Computed values

SG4 run on trigonal Mo2CoNi2Si4 [No. 164], (10-10) surface, 6.5 Å thick layer finished: calculated band gap = 0.0 eV
TASK run on monoclinic In2SSeTe [No. 8], nanosheet, 3-layer stack finished: calculated band gap = 0.0 eV
PBEsol run on triclinic ordered In0.5Al0.5As0.25Sb0.75 [No. 1], (010) surface, 11.0 Å thick layer finished: calculated band gap = 0.5 eV
TASK run on InAl4Sb5 [I-4], (100) surface, 19.7 Å film finished: calculated band gap = 0.7 eV
HISS run on monoclinic ordered Mg0.4Cd0.4Hg0.2S [No. 8], (010) surface, 4.1 Å thick layer finished: calculated band gap = 3.8 eV
HISS run on Ti6AuGa5 [Immm] finished: calculated band gap = 0.0 eV
HSEsol run on monoclinic In3AlN3P [No. 8] finished: calculated band gap = 1.0 eV
PBEsol run on orthorhombic BiSb3Te6 [No. 44], (010) surface, 12.6 Å thick layer finished: calculated band gap = 0.0 eV [lab value: bulk BiSb3Te6 (alloy, R-3m): band gap = 0.17 eV (FTIR absorption edge)]
HSE06@PBE run on monoclinic TaNbO5 [No. 11], (010) surface, 9.6 Å thick layer finished: calculated band gap = 4.1 eV
PBEsol+D3(BJ) run on tetragonal Mg2Au2Ag [No. 127], (101) surface, 11.9 Å thick layer finished: calculated band gap = 0.0 eV
HSE06 run on monoclinic PbSnS2 [No. 12], (010) surface, 8.2 Å thick layer (remark: doubtful: the cells may differ in a second way, such as a distortion that only some of them made, so their differences needn't come from the stated change) finished: calculated band gap = 1.6 eV [lab value: bulk PbSnS2 (Pnma): optical gap = 1.05 eV]
HSE06 run on trigonal Pt8Ag [No. 162], (0001) surface, 6.8 Å thick layer finished: calculated band gap = 0.0 eV
HSE06 run on trigonal ScAgSe2 [No. 164], (10-10) surface, 6.7 Å thick layer finished: calculated band gap = 2.3 eV
HSEsol run on YSc2Al [P4mm], (110) surface, 4.7 Å film finished: calculated band gap = 0.0 eV
HSE06 run on monoclinic La3GaSi [No. 11] finished: calculated band gap = 0.0 eV
HSE06 run on Cs2SeCl6 [Fm-3m] finished: calculated band gap = 3.5 eV
HSE12 run on tetragonal KLi2SbSe4 [No. 121], (100) surface, 3.5 Å thick layer finished: calculated band gap = 3.2 eV
HSE06 run on trigonal GaAl2BP4 [No. 156], (11-20) surface, 3.7 Å thick layer finished: calculated band gap = 2.1 eV
TASK run on In2HfO5, (001)-oriented film, thickness t ≈ 11 Å (ordered-cell indices), V substitution at the outermost In sites finished: calculated band gap = 0.7 eV
HSE06 run on cubic IrNiCuAl [No. 216], (110) surface, 4.1 Å thick layer finished: calculated band gap = 0.0 eV
HSE06 run on trigonal Zn5HgSe4Te2 [No. 157] finished: calculated band gap = 1.5 eV
HSE06+D3(BJ) run on rhombohedral ThOI2 [No. 160], nanosheet, 2-layer stack finished: calculated band gap = 2.5 eV
r²SCAN run on cubic MgScCuZn [No. 216], (110) surface, 6.8 Å thick layer finished: calculated band gap = 0.0 eV
HSE06 run on Ag2AsS3 [Imm2] finished: calculated band gap = 0.0 eV
HSE06 run on tetragonal FeCoGa [No. 107], (100) surface, 7.1 Å thick layer finished: calculated band gap = 0.0 eV
r²SCAN run on monoclinic ordered Mg0.5Cd0.25Zn0.25S [No. 8], (010) surface, 8.0 Å thick layer finished: calculated band gap = 3.2 eV
r²SCAN run on orthorhombic V2MoMn [No. 51] finished: calculated band gap = 0.0 eV
HSE06 run on BaFeSi3, (100)-oriented film, thickness t ≈ 8 Å (ordered-cell indices), Co substitution at the outermost Fe sites finished: calculated band gap = 0.0 eV
HSE06 run on monoclinic Sb2CrS6 [No. 12], nanosheet, 1L finished: calculated band gap = 0.0 eV
r²SCAN run on monoclinic LaYTa2O8 [No. 5] finished: calculated band gap = 4.6 eV
PBEsol+DMFT run on monoclinic Y2Pd2Cu3 [No. 12], (100) surface, 8.9 Å thick layer finished: calculated band gap = 0.0 eV
r²SCAN run on tetragonal Zr4NiZn3 [No. 123] finished: calculated band gap = 0.0 eV